Calculated properties

1. B1 CsBr, at 3 GPa: GW (G₀W₀@PBE) computed smallest direct gap 7.098 eV; vs experimental value: CsBr (Pm-3m) at ambient pressure: band gap = 7.3 eV
2. Mg4SeTe3 (P3m1), +1% biaxial strain in the (0001) plane, other dimensions held: DFT (LDA) computed smallest direct gap 1.623 eV
3. GaB2N2P (Cm), at 15 GPa: HSE06@PBE computed smallest direct gap 1.851 eV
4. MgSiNSb (P3m1), -1% uniaxial strain along [0001]: GW (G₀W₀@LDA) computed smallest direct gap 0.792 eV